Simulation summary

We ran a learned potential, harmonic, on a structure that the potential relaxed and DFT didn't on chalcopyrite LiGaTe2 (space group I-42d) and found that its lowest zone-center optical phonon frequency (MLIP, imaginary shown as negative) is 50 cm⁻¹, its maximum phonon frequency at Γ from a machine-learned interatomic potential (no NAC) is 336 cm⁻¹, its phonon ω_min over cell-doubling q (ML potential, < 0 if imaginary) is 32 cm⁻¹, its frequency of the most unstable phonon mode with a machine-learned interatomic potential (negative, or 0 if all modes are stable) is 0 cm⁻¹, its phonon ω_max (MLIP) is 355 cm⁻¹ and its ⟨ω_ph⟩ (ML potential) is 173 cm⁻¹. Measurements on it find a highest zone-centre phonon of 340 cm⁻¹ (Raman and infrared spectra).